First-principles data

hexagonal Ge1 Mn1 Pt1 in P6₃/mmc by WC → magnetic moment 1.13 μ_B/atom; vs experiment: Ge1 Mn1 Pt1 (P-62c): saturation moment per atom 1.1 μB (powder, 1.8 K, SQUID magnetometry)
tetragonal Ag7 Cu1 in P4/mmm, +2% isotropic strain within the (110) plane by mBEEF → density of states within about 0.2 eV of the Fermi energy 0.273 states/eV per atom
tetragonal Cl5 K2 Ni1 in I4mm by MACE-MPA-0 (machine-learned potential) → compression modulus 18 GPa
tetragonal In1 Pd6 Te1 in P4/mmm, under uniaxial strain of +2% in the [110] direction, other dimensions fixed by MVS → density of states within about 0.2 eV of the Fermi energy 0.440 states/eV per atom
tetragonal Al2 La1 Pt2 in P4/nmm by r2SCAN meta-GGA → average volume per atom 19.5 Å^3/atom
cubic Rh3 W1 in Pm-3m by r2SCAN+rVV10 → density of states within about 0.2 eV of the Fermi energy 0.676 states/eV per atom, mean Fermi velocity ⟨v_F⟩ 4.157 10⁵ m/s, energy difference ΔE with respect to the P63/mmc phase 56.10 meV per atom
In3Al2Sb2As3 in Imm2 by EV93 → hole effective mass (harmonic mean over directions) 0.116 m₀
orthorhombic Cs2 Si1 Zn1 in Cmcm, -1% isotropic strain within the (001) plane by DFT (PBEsol) → hole effective mass (harmonic mean over directions) 0.436 m₀, energy relative to the unstrained structure 0.629 meV per atom, average of the two in-plane principal stresses (tension taken as positive) -0.286 GPa
SrGe2I6 in C2/m, +2% biaxial strain in the (001) plane by HSE06 hybrid DFT → calculated E_g (direct) 3.060 eV
cubic Co7 In1 in Fm-3m, at 2.5 gigapascals by PBEsol+DMFT → maximum dynamically screened moment of a d shell in the paramagnetic state 0.794 μ_B, maximum instantaneous local moment of a d shell 1.655 μ_B, quasiparticle mass enhancement factor m*/m_b 2.241
Co2Sn3Pb in Pn-3m by DFT-LDA (remark: doubtful: it includes the strain energy of another functional's geometry) → heat of formation -0.03 eV per atom
orthorhombic Ge2 H6 O2 S1 in Cmcm, uniaxial [010] strain of -0.75% by MS0 → electron effective mass 0.80 m₀
TaAg2Cu in P4/mmm by PET-OMat-S (machine-learned potential) → G_VRH 37.78 GPa, polycrystalline Young's modulus (Hill) 102.8 GPa, c11 212.2 GPa, c12 74.79 GPa, c13 92.71 GPa, c33 163.5 GPa
monoclinic C₆H₇N₃O₃ in P2₁/c by HSE06+D3(BJ) → calculated band gap 4.16 eV
monoclinic ordered InGaS₂.₅Se₀.₅ in C2 by SCAN → heat of formation -0.60 eV per atom
rhombohedral Co6 Nb1 Ni3 Ti2 in R3m by HSE06 hybrid DFT → heat of formation 0.08 eV per atom